Computed values

We ran BEEF-vdW on Ca3PCl3 (space group Cmmm) and found that its formation energy is -2.16 eV atom⁻¹. When MgScPdZn (space group Imm2) is calculated with r2SCAN+SOC, the near-Fermi-level density of states (DOS, window half-width ≈ 0.4 eV) is 0.543 states/eV per atom. When CsLuO₂ (space group P6₃/mmc) is calculated with r2SCAN+D3(BJ)-ATM, the mean atomic volume is 17.5 Å3/atom. We ran Stillinger-Weber (force field) on HgCd₄Se₂Te₃ (space group R3m) and found that its single-crystal elastic constant C44 is 19.69 GPa, its polycrystalline Poisson's ratio ν (Hill average) is 0.298, its longitudinal sound velocity vl (polycrystalline) is 3.458 km/s, its aggregate shear-wave velocity VS is 1.856 km/s and its Debye temperature derived from elastic moduli is 195.7 K. Experimentally, MgZnO2 (alloy, P63mc) has a band gap of 4.5 eV (film). When MgZnO2 (space group P4/mmm) (-0.5% uniaxial strain along [110]) is calculated with r2SCANh, the calculated bandgap is 3.26 eV. We ran optPBE-vdW on NiPtF6 (space group R-3) and found that its highest spin moment of any atom is 1.629 μB. When half-Heusler NbRuSb (space group F-43m) (-3.6% biaxial strain in the (001) plane) is calculated with GGA-PBEsol, the strain energy per atom is 46.95 meV/atom and the average in-plane stress (σxx + σyy)/2 (tensile > 0) is -11.01 GPa. When BaTeF₆ (space group C2/m) (on the lattice of SrTeF6) is calculated with HSE (remark: doubtful: a control may not isolate what it is meant to, or may not be quite as described), the calculated bandgap is 5.51 eV. We ran HSEsol on NbAu4 (space group I4/m) and found that its mean atomic volume is 16.8 Å3/atom. We ran r²SCAN on SrLa₂PbO₆ (space group R3̄) and found that its me* is 0.65 m_e. We ran r²SCAN on Bi₃SbGe₂O₁₀ (space group P1) and found that its low-frequency dielectric constant is 29.1. When Cd7HgS8 (space group P3m1) is calculated with GGA-PBEsol (remark: without LO-TO splitting), the top zone-centre optical mode is 295 cm⁻¹. Experiment gives unstrained WS2 (3R, R3m) a smallest direct gap of 2.06 eV (77 K, A exciton transition energy, exciton binding not added). We ran r2SCAN+D3(BJ) on rhombohedral WS₂ (+1.2% uniaxial strain along [1-100]) and found that its calculated Eg (direct) is 1.895 eV. We ran MS2 on W3Ta (space group Pm-3n) (remark: doubtful) and found that its near-Fermi-level density of states (DOS, window half-width ≈ 0.2 eV) is 0.675 states/eV per atom. We ran vdW-DF2 on Cu₂SnBr₆ (space group R3̄) (at 4 GPa) and found that its mean atomic volume is 26.5 Å3/atom. We ran rigid-ion Morse (force field) on ScMg₃AlO₆ (space group R3m) and found that its bulk modulus is 159 GPa.